Calculated properties

Calculations on GaAl$_3$N$_4$ (space group Cc) with M08-SO yield a calculated largest spacing between adjacent energy levels near the Fermi level of 7.019 eV and a calculated HOMO-LUMO energy gap ΔE$_{HL}$ of 7.019 eV. Measurements on GaAl3N4 (alloy, P63mc) find a band gap of 5.2 eV (film, doped, 295 K, photoluminescence).
With r2SCAN+rVV10, we obtain for Ca2Zn2S3O (space group Pmm2) a directionally averaged hole effective mass (harmonic mean) of 0.468 m₀.
Calculations on the (110) surface of CaSc4Pd5 (space group P4/mmm) (4.7 Å film) with DFT-LDA yield a DOS near E$_F$ (about ±0.2 eV) of 0.654 states/eV per atom.
Calculations on YCoSn (space group Pnma) with r2SCAN meta-GGA yield an atomic volume of 20.1 Å^3/atom.
With HISS, we obtain for a (100)-oriented surface of YIn$_6$ (space group P4/nbm) (d$_{slab}$ = 9.8 Å) a workfunction of 4.02 eV.
Calculations on CrTiSiN (space group R3m) with PET-OMat-S (machine-learned potential) yield a bulk modulus K of 161 GPa.
With r2SCAN+D4, we obtain for CuAuAg$_7$ (space group P312) (remark: doubtful: it includes the strain energy of another functional's geometry) a ΔH$_{mix}$ relative to Au$_2$Ag$_7$ (P$\bar{3}$1m) and Cu$_2$Ag$_7$ (P$\bar{3}$1m) of -7.299 meV atom⁻¹.
With HSE06 hybrid DFT, we obtain for Bi replacing Cr (Bi$_{\mathrm{Cr}}$) in Fr$_2$CrSe$_2$ (space group Ibam) (substitution level 1/6) a cell spin magnetic moment of 21 μ_B and a maximum local spin moment of 3.893 μ_B.
Calculations on Ti$_8$Ni$_2$CuAg (space group I4/mmm) with EAM (force field) yield a transverse elastic wave velocity in the polycrystal of 2.331 km s⁻¹ and a Θ$_D$ (elastic) of 309.1 K.
Calculations on Fe replacing Mn (Fe$_{\mathrm{Mn}}$) in Mn$_2$Co$_5$Ni (space group Cmmm) (substitution level 1/8) with r2SCAN meta-GGA yield a DOS near E$_F$ (about ±0.4 eV) of 0.902 states/eV per atom, a spin polarization near E$_F$ of -30.29 %, a cell spin magnetic moment of 60.4 μ_B and a maximum local spin moment of 3.169 μ_B.
Calculations on a (010)-oriented surface of Pb$_4$O$_2$SBr$_2$ (space group C2/m) (d$_{slab}$ = 4.1 Å) with r2SCAN+rVV10 yield a surface energy of 0.41 J m⁻².
With DFT (PBEsol), we obtain for a (10$\bar{1}$0)-oriented surface of CoAl$_6$Ge$_2$ (space group P$\bar{6}$2m) (d$_{slab}$ = 23.0 Å) a workfunction of 4.16 eV.